Simulation summary

At the SevenNet-0 (machine-learned potential) level, tetragonal sulfur(IV) oxide (P41212, No. 92) shows a cell volume per atom of 21.3 Å3/atom. Experimentally, SO2 (Aea2) has a volume of 18.45 Å³/atom (143 K, diffraction). According to PBE, rhombohedral CuLaAsCl (R3m, No. 160) has a cell volume per atom of 34.1 Å3/atom. At the optB86b-vdW level, monoclinic intermetallic NiFe (C2/m, No. 12) shows a density of electronic states g(E) within roughly 0.2 eV on either side of the Fermi level of 0.940 states/eV per atom, an average band velocity magnitude at E_F of 2.644 10⁵ m/s, a DOS spin polarization near E_F of -54.82 % and a largest atomic spin magnetic moment of 2.476 μ_B. When Fe0.5Ni0.5 (alloy, Fm-3m) is measured, the ordered moment is 2.6 μB (for Fe, neutron diffraction and magnetometry). According to PET-OMat-S (machine-learned potential), cubic intermetallic CoPtAgAl (F-43m, No. 216) has a cell volume per atom of 14.5 Å3/atom. At the PBEsol level, diamond-cubic Ge (Fd-3m) shows a B_0 of 67 GPa. When it is measured, the bulk modulus is 75 GPa (4-coordinated). According to LAK, hexagonal Zr2AlC (zirconium aluminum carbide) (P63/mmc, No. 194) (on the lattice of Ti2AlC) has a density of electronic states g(E) within roughly 0.2 eV on either side of the Fermi level of 0.467 states/eV per atom. At the PBEsol level, tetragonal Ag2InGaSe4 (silver indium gallium selenide) (I-4, No. 82) shows a lattice constant a of 5.988 Å, a lattice constant c of 11.53 Å, a mass density of 5.755 g/cm^3, a mean NN distance of 2.501 Å, a d_min(Ga–first shell) of 2.438 Å and a distance from gallium to the furthest atom in its first coordination sphere of 2.438 Å. At the PBE level, rhombohedral Ca2PI (R-3m, No. 166) (+1.2% uniaxial strain along [11-20]) shows a harmonic mean of the directional hole effective masses of 0.725 m0, an E_strain of 0.790 meV atom⁻¹ and a σ_uniaxial (tensile > 0) of 0.728 GPa. At the optB88-vdW level, orthorhombic HfZr2TiN4 (hafnium zirconium titanium nitride) (F222, No. 22) shows a density of electronic states g(E) within roughly 0.4 eV on either side of the Fermi level of 0.374 states/eV per atom. At the WC level, CaHCl (P63/mmc) shows a formation energy per atom of -1.66 eV/atom. Measurements on CaHCl (P4/nmm) find a formation enthalpy of -504.2 kJ/mol (at 298 K). According to rev-vdW-DF2, hexagonal NbReS4 (niobium rhenium sulfide) (P-6m2, No. 187) has a cell volume per atom of 18.3 Å3/atom. At the PBE level, w-boron nitride (at 4 GPa) shows a cell volume per atom of 5.9 Å3/atom. Measurements on BN (F-43m) at ambient pressure find a volume of 5.91 Å³/atom (diffraction). At the PBE level, monoclinic PdNi3Si4 (palladium nickel silicide) (Pm, No. 6) (remark: doubtful: it includes the strain energy of another functional's geometry) shows a formation energy per atom of -0.48 eV/atom. At the PBE level, monoclinic HfTi3Si4 (hafnium titanium silicide) (Pm, No. 6) (+2.4% biaxial strain in the (001) plane) shows a density of electronic states g(E) within roughly 0.2 eV on either side of the Fermi level of 0.319 states/eV per atom, an E_strain of 14.48 meV atom⁻¹ and a half-trace of the in-plane stress tensor (compression negative) of 6.123 GPa. At the LDA level, B2 cobalt monoaluminide (-0.5% biaxial strain in the (001) plane) shows a density of electronic states g(E) within roughly 0.2 eV on either side of the Fermi level of 0.396 states/eV per atom, an average band velocity magnitude at E_F of 3.404 10⁵ m/s, an E_strain of 0.597 meV atom⁻¹ and a half-trace of the in-plane stress tensor (compression negative) of -1.802 GPa. According to LDA, trigonal ScIn4GaN6 (scandium indium gallium nitride) (P3m1, No. 156) has a conduction-band effective mass of 0.11 m0. According to MACE-MPA-0 (machine-learned potential), monoclinic GeSi3 (C2, No. 5) (-4.5% biaxial strain in the (001) plane, other dimensions held) has an E_strain of 52.22 meV atom⁻¹ and a half-trace of the in-plane stress tensor (compression negative) of -9.378 GPa. At the r2SCAN level, monoclinic WNbGe2Si2 (Cm, No. 8) (+1% biaxial strain in the (001) plane) shows a density of electronic states g(E) within roughly 0.2 eV on either side of the Fermi level of 0.248 states/eV per atom. At the r²SCAN+rVV10 level, MoSn2Se6 (C2/m) shows a magnetization M of 0.16 Bohr magnetons per atom. According to MACE-MPA-0 (machine-learned potential), PbZrO3 (I4/m) has a cell volume per atom of 18.2 Å3/atom. When PbZrO3 (Pbam) is measured, the volume is 14.25 Å³/atom (300 K, diffraction). At the SevenNet-l3i5 (machine-learned potential) level, monoclinic MgCdZnO3 (magnesium cadmium zinc oxide) (Cm, No. 8) (+3% shear strain between [010] and [001]) shows a lowest optical phonon frequency at Γ (imaginary shown as negative) of 88.16 1/cm. According to PBEsol, MgHgS2 (P-4m2) (-3.6% biaxial strain in the (001) plane, other dimensions held) (remark: without LO-TO splitting) has an ω_max(Γ) of 395 1/cm. According to r2SCAN, monoclinic Ti3ZrGe4Si4 (C2, No. 5) (+0.5% uniaxial strain along [001]) has a density of electronic states g(E) within roughly 0.4 eV on either side of the Fermi level of 0.344 states/eV per atom, an E_strain of 0.356 meV atom⁻¹ and a σ_uniaxial (tensile > 0) of 1.555 GPa. According to PBEsol, hexagonal MgCo6Ge6 (magnesium cobalt germanide) (P6/mmm, No. 191) has a lattice constant a of 4.993 Å, a lattice constant c of 7.626 Å, a mass density of 8.206 g/cm^3 and a mean NN distance of 2.417 Å. Experimentally, MgCo6Ge6 (P6/mmm) has a = 5.071, c = 7.745 Å (diffraction).